TASK predicts that NiPSe3 (No. 146) has a computed direct band gap of 1.348 eV. When NiPSe3 (C2/m) is measured, the optical gap is 1.2 eV. GW (G0W0@PBEsol) gives Ga2AlP3 (No. 156) a computed direct band gap of 2.817 eV. r2SCAN gives AlPS4 (No. 112) (+2.4% isotropic strain within the (001) plane) a computed direct band gap of 3.150 eV. HSE06 predicts that InScO3 (No. 12) has a computed direct band gap of 4.604 eV. HSE06@PBE predicts that Ga2B2N3As (No. 25) has a computed direct band gap of 2.401 eV. HSE06@PBE predicts that InTe (R3m) has a computed direct band gap of 0.673 eV. Measurements on InTe (I4/mcm) find a band gap of 0.22 eV (polycrystal, optical absorption). PBEsol gives rhombohedral BaTiO3 (R3m) (at 5 GPa) a computed direct band gap of 2.629 eV. As measured, BaTiO3 (tetragonal, P4mm) at ambient pressure has a smallest direct gap of 3.05 eV (single crystal, 298 K, from k^2 extrapolation, optical absorption edge). PBE0@PBE gives ordered Sn0.25Ge0.75O2 (No. 12) a computed direct band gap of 4.106 eV. HSE06@PBE predicts that HfSnS2Se2 (No. 156) has a computed direct band gap of 2.050 eV. HSE06@PBE gives ZnSiN2 (R-3m) (-1% biaxial strain in the (0001) plane) a computed direct band gap of 4.243 eV. PBE gives CuAu-ordered In0.5Ga0.5P (No. 115) (+1.5% isotropic strain within the (001) plane) a computed direct band gap of 0.692 eV. In experiments on unstrained In0.5Ga0.5P (alloy, F-43m), the band gap is 1.9 eV (298 K, direct, random alloy (disordered Ga/In)). GW (G0W0@LDA) gives CsBaI3 (No. 221) a computed direct band gap of 5.423 eV.